{"compound": "scandium ruthenium phosphide ScRu6P4", "space_group": "P-6m2", "system": "neutral vacant P site (VP) (6-fold site), 33-atom supercell", "method": "GGA-PBEsol", "DOS near E_F (about ±0.4 eV) [states/eV per atom]": 0.595}
{"compound": "yttrium zirconium antimonide Y5ZrSb6", "space_group": "C2/m", "system": "neutral Zr antisite on the Y site (ZrY) (site 2 of 3), 36-atom supercell", "method": "r²SCAN+D3(BJ)-ATM", "DOS near E_F (about ±0.4 eV) [states/eV per atom]": 0.320}
{"compound": "Sr-Pt-Zn-Al compound Sr2Pt4Zn3Al", "space_group": "P-4m2", "system": "neutral Zn antisite on the Pt site (ZnPt) (site 1 of 3), 40-atom supercell", "method": "r²SCAN+SOC", "DOS near E_F (about ±0.4 eV) [states/eV per atom]": 0.366}
{"compound": "hafnium vanadium sulfide Hf3VS8", "space_group": "P2/m", "system": "neutral vacant S site (Va_S) (site 2 of 4), 24-atom supercell", "method": "HSE06+D3(BJ)", "DOS near E_F (about ±0.4 eV) [states/eV per atom]": 0.182, "degree of spin polarisation around E_F [%]": 46.17, "cell spin magnetic moment [μ_B]": 3.973, "largest single-site spin moment (m_max) [μ_B]": 1.730}
{"compound": "Co2InAg3Cu4", "space_group": "Amm2", "method": "TM", "DOS near E_F (about ±0.4 eV) [states/eV per atom]": 0.500, "degree of spin polarisation around E_F [%]": -34.24, "largest single-site spin moment (m_max) [μ_B]": 1.590}
{"compound": "YTi2Rh2", "space_group": "I4/mmm", "system": "neutral Y vacancy, 25-atom cell", "method": "optB88-vdW", "DOS near E_F (about ±0.4 eV) [states/eV per atom]": 0.905}
{"compound": "hafnium titanium tantalum nitride HfTi2TaN4", "space_group": "P3m1", "system": "Zr substituting for Ta (ZrTa) (site 1 of 2), with 16.7% zirconium", "method": "HSE06", "remark": "doubtful: the cell isn't fully relaxed", "DOS near E_F (about ±0.4 eV) [states/eV per atom]": 0.271}
{"compound": "Mn-Fe-Co compound MnFeCo2", "space_group": "P4/mmm", "system": "Ni substituting for Fe (NiFe), with 12.5% nickel", "method": "r²SCAN+rVV10", "DOS near E_F (about ±0.4 eV) [states/eV per atom]": 0.532, "degree of spin polarisation around E_F [%]": 2.88, "cell spin magnetic moment [μ_B]": 71.6, "largest single-site spin moment (m_max) [μ_B]": 3.206}
{"compound": "calcium lanthanum aluminum nitride Ca2LaAlN", "space_group": "P2/m", "method": "r²SCAN", "DOS near E_F (about ±0.4 eV) [states/eV per atom]": 0.741}
{"compound": "RuNiCu8Al2", "space_group": "P3m1", "system": "neutral Al vacancy (next to 8 Cu), 36-atom cell", "method": "HSE06", "DOS near E_F (about ±0.4 eV) [states/eV per atom]": 0.335}
{"compound": "hafnium titanium cobalt antimonide Hf3Ti3CoSb2", "space_group": "P-62m", "method": "LDA", "DOS near E_F (about ±0.4 eV) [states/eV per atom]": 0.848}
{"compound": "RhPt4Pd7", "space_group": "P-3m1", "system": "Zn substituting for Pd (site 4 of 4), 14.3% Zn", "method": "HSE06", "DOS near E_F (about ±0.4 eV) [states/eV per atom]": 0.940}
{"compound": "BaPd3Ge", "space_group": "Imma", "system": "Ga substituting for Ge, 1 in 6", "method": "GGA-PBEsol", "DOS near E_F (about ±0.4 eV) [states/eV per atom]": 0.387}
{"compound": "VCo2Si3", "space_group": "R3m", "system": "Fe substituting for Co (next to 5 Si and 3 V), 1 in 8", "method": "r²SCAN+rVV10", "DOS near E_F (about ±0.4 eV) [states/eV per atom]": 0.535}
{"compound": "Ca5Ge3O", "space_group": "Fmmm", "system": "Si substituting for Ge (8-fold site), 1 in 12", "method": "r²SCAN", "DOS near E_F (about ±0.4 eV) [states/eV per atom]": 0.521}
{"compound": "Gd-Pd-Cd-Sn compound Gd3Pd3CdSn2", "space_group": "Amm2", "method": "GGA-PBEsol", "DOS near E_F (about ±0.4 eV) [states/eV per atom]": 0.744, "degree of spin polarisation around E_F [%]": -20.24, "largest single-site spin moment (m_max) [μ_B]": 7.010}
{"compound": "CaScSn6", "space_group": "P4/mmm", "system": "Nb substituting for Sc, 1 in 4", "method": "HSE06", "DOS near E_F (about ±0.4 eV) [states/eV per atom]": 0.425}
{"compound": "Hf-Rh-Al compound Hf2RhAl3", "space_group": "R-3m", "method": "LDA", "DOS near E_F (about ±0.4 eV) [states/eV per atom]": 0.779}
{"compound": "manganese iron cobalt silicide MnFeCoSi", "space_group": "F-43m", "method": "r²SCAN-L", "DOS near E_F (about ±0.4 eV) [states/eV per atom]": 0.570, "degree of spin polarisation around E_F [%]": 83.50, "largest single-site spin moment (m_max) [μ_B]": 2.652, "observed": "ordered moment 2.22 μB (polycrystal, for Mn, 295 K, XMCD sum rules)"}
{"compound": "Mg-Y-Cu compound MgYCu", "space_group": "P-62m", "system": "Lu substituting for Y (LuY), with 16.7% lutetium", "method": "GGA-PBEsol", "DOS near E_F (about ±0.4 eV) [states/eV per atom]": 0.818}
{"compound": "La-Y-Al-Ga compound LaYAlGa", "space_group": "I-4m2", "method": "GGA-PBEsol", "DOS near E_F (about ±0.4 eV) [states/eV per atom]": 0.494, "excess enthalpy over a mechanical mixture of Fm-3m LaYAl2 and Fm-3m LaYGa2 [meV atom⁻¹]": 10.56}
{"compound": "Mg-Ag-Zn-Ga compound MgAg3ZnGa", "space_group": "P21/m", "system": "neutral Ga antisite on the Zn site (GaZn), 36-atom supercell", "method": "r²SCAN", "DOS near E_F (about ±0.4 eV) [states/eV per atom]": 0.238}
{"compound": "tantalum tungsten molybdenum phosphide TaWMoP3", "space_group": "P-6m2", "system": "Nb substituting for Ta (NbTa) (site 1 of 2), on 1 of 6 sublattice sites", "method": "SCAN+rVV10", "DOS near E_F (about ±0.4 eV) [states/eV per atom]": 0.412}
{"compound": "La5Si2Sb", "space_group": "Fmmm", "system": "neutral Sb vacancy, 32-atom cell", "method": "HISS", "remark": "doubtful: the cells may differ in a second way, such as a distortion that only some of them made, so their differences needn't come from the stated change", "DOS near E_F (about ±0.4 eV) [states/eV per atom]": 0.935}
{"compound": "yttrium bismuth oxide Y2BiO2", "space_group": "I4/mmm", "method": "r²SCAN+SOC", "DOS near E_F (about ±0.4 eV) [states/eV per atom]": 0.128}
{"compound": "BiNiF6", "space_group": "R-3", "method": "GGA-PBEsol", "DOS near E_F (about ±0.4 eV) [states/eV per atom]": 0.340, "largest single-site spin moment (m_max) [μ_B]": 0.885}
{"compound": "barium ruthenium bismuth oxide Ba3Ru2BiO9", "space_group": "P-3m1", "method": "r²SCAN", "DOS near E_F (about ±0.4 eV) [states/eV per atom]": 0.570}
{"compound": "YCaB2O6", "space_group": "R-3", "system": "C substituting for B (CB), on 1 of 8 sublattice sites", "method": "MVS", "DOS near E_F (about ±0.4 eV) [states/eV per atom]": 0.460}
{"compound": "Mg5Sc4", "space_group": "I4/mmm", "method": "BEEF-vdW", "remark": "doubtful: the average over energy may be far from the value at the Fermi level itself, and can even change the other way", "DOS near E_F (about ±0.4 eV) [states/eV per atom]": 1.018}
{"compound": "Ba-Ag-Ga-Al compound Ba2Ag3GaAl4", "space_group": "C222", "method": "HSE06", "DOS near E_F (about ±0.4 eV) [states/eV per atom]": 0.480}
{"compound": "2H-NbS2", "space_group": "P63/mmc", "system": "Ge substituting for S (GeS), with 6.25% germanium", "method": "HSE12s", "DOS near E_F (about ±0.4 eV) [states/eV per atom]": 0.342}
{"compound": "Cu3Zn", "space_group": "Pm-3m", "system": "Li substituting for Cu, 1 in 24", "method": "r²SCAN", "DOS near E_F (about ±0.4 eV) [states/eV per atom]": 0.263}